Lu2Sc3Ga2N7 (space group I4mm) by MACE-MPA-0 (machine-learned potential) -> atomic volume 11.7 Å³ per atom
CsRuO3 (space group R-3m) by r2SCAN-L (remark: doubtful: the average over energy may be far from the value at the Fermi level itself, and can even change the other way) -> density of states within about 0.2 eV of the Fermi energy 0.486 states/eV per atom
Ba1 Co2 Ga5 (space group Immm, orthorhombic) by DFT (r2SCAN) -> atomic volume 18.6 Å³ per atom
Cd1 O2 S12 Si4 Sr4 Zn1 (space group P-4, tetragonal) by MACE-MPA-0 (machine-learned potential) -> atomic volume 23.5 Å³ per atom
Mg2 Pd1 Sr1 (space group Cmcm, orthorhombic) by DFT (r2SCAN) -> enthalpy of formation -0.45 eV atom⁻¹
Al1 In5 N7 Y1 (space group R3m, rhombohedral) by DFT (PBEsol) -> atomic volume 12.2 Å³ per atom
WMo5N3 (space group P3m1), +3% biaxial strain in the (0001) plane by r2SCAN+SOC -> atomic volume 12.4 Å³ per atom
Cd1 Ge2 Hg3 P8 Si2 (space group C2, monoclinic) by DFT (r2SCAN) -> atomic volume 22.1 Å³ per atom
B2 F2 O3 Sr1 (space group P31m, trigonal) by hybrid DFT (HSE06) -> bulk elastic modulus 86 GPa
As4 Co1 P4 Rh3 (space group P1, triclinic) by DFT (r2SCAN) -> enthalpy of formation -0.60 eV atom⁻¹
Ga1 Mg2 Y3 (space group P-3m1, trigonal) by mBEEF -> density of states within about 0.2 eV of the Fermi energy 0.787 states/eV per atom
Fe1 Pt3 (space group I4/mmm, tetragonal), +1.5% isotropic strain within the (001) plane by HSE12s -> density of states within about 0.2 eV of the Fermi energy 0.536 states/eV per atom, spin polarization near the Fermi level -50.28 %, maximum spin magnetic moment on a single atom 3.915 μ_B [lab value: unstrained Fe1 Pt3 (Pm-3m): ordered moment = 3.3 μB (for Fe, neutron diffraction)]
HgIn4Sb4Se (space group R3m) by DFT (PBEsol) -> atomic volume 33.6 Å³ per atom
V3PdCu (space group I4mm), -1.5% biaxial strain in the (001) plane by DFT (r2SCAN) -> density of states within about 0.2 eV of the Fermi energy 0.859 states/eV per atom, E_strained − E_unstrained 4.727 meV/atom, mean biaxial stress (tension positive) -3.550 GPa
C7H12Cl6N6O6 (space group C2), at 3 GPa by r2SCAN+D3(BJ) -> unit-cell edge length a 16.07 Å, unit-cell edge length b 8.365 Å, lattice parameter c 5.735 Å, density 2.118 g/cc, average nearest-neighbour interatomic distance 1.234 Å, distance from carbon to the closest atom in its first coordination shell 1.236 Å [lab value: C7H12Cl6N6O6 (C2): a = 17.865, b = 8.465, c = 6.117 Å (single crystal, 295 K, single-crystal X-ray diffraction, on the paper's own axes)]
alpha-tetrathiafulvalene (C6H4S4) (space group P21/c), +1.5% biaxial strain in the (001) plane, other dimensions held by r2SCAN+D4 -> hole effective mass (harmonic mean over directions) 2.337 m₀, E_strained − E_unstrained 0.475 meV/atom, mean biaxial stress (tension positive) 0.348 GPa